Computed values

## Li2BaTiO4 [I-42m]
DFT (r2SCAN) results
cell volume per atom: 13 Å^3/atom

## TiSe2 [P63mc, hexagonal]
rVV10 results
cell volume per atom: 23 Å^3/atom
experiment: TiSe2 (P-3m1): volume = 21.80 Å³/atom (diffraction)

## Ba3La3AlGa2Si3 [C2, monoclinic]
PET-OMat-S (machine-learned potential) results
cell volume per atom: 30 Å^3/atom

## InGa2N3 [I-4m2], +1.5% uniaxial strain along [001]
SCAN+rVV10 results
cell volume per atom: 13 Å^3/atom

## CeTaSbO [P4/nmm]
DFT (PBEsol) results
cell volume per atom: 19 Å^3/atom

## ordered CdSe0.25Te0.75 [Pm, monoclinic], (001) biaxial strain, ε = -1.5%
bond-order (force field) results
cell volume per atom: 32 Å^3/atom

## Mo6RuAg [Pm-3, cubic]
PET-OMat-S (machine-learned potential) results
cell volume per atom: 16 Å^3/atom

## Rb2AuCuSe2 [C2/m, monoclinic]
PET-OMAD-S (machine-learned potential) results
cell volume per atom: 33 Å^3/atom

## Ag2Ga2S3Te [C2, monoclinic]
DFT (r2SCAN) results
cell volume per atom: 24 Å^3/atom

## Y2CuZnAs2O2 [P-4m2, tetragonal]
hybrid DFT (HSE06) results
cell volume per atom: 17 Å^3/atom

## Ba2Zn2GeSn [P-6m2]
WC results
cell volume per atom: 29 Å^3/atom

## Ba3Mg3Sb2AsH3 [R3, rhombohedral]
TM results
cell volume per atom: 24 Å^3/atom

## AuPd2In3 [P4/mmm]
rVV10 results
cell volume per atom: 20 Å^3/atom

## AuGeTe4 [C2/m], +2.4% biaxial strain in the (010) plane
DFT (r2SCAN) results
cell volume per atom: 28 Å^3/atom

## In2Te3 [I41md, tetragonal]
DFT (LDA) results
cell volume per atom: 39 Å^3/atom
experiment: In2Te3 (F-43m): volume = 35.18 Å³/atom (diffraction)

## Ca2NI [P63/mmc, hexagonal], at a pressure of 0.5 GPa
DFT (PBEsol) results
cell volume per atom: 22 Å^3/atom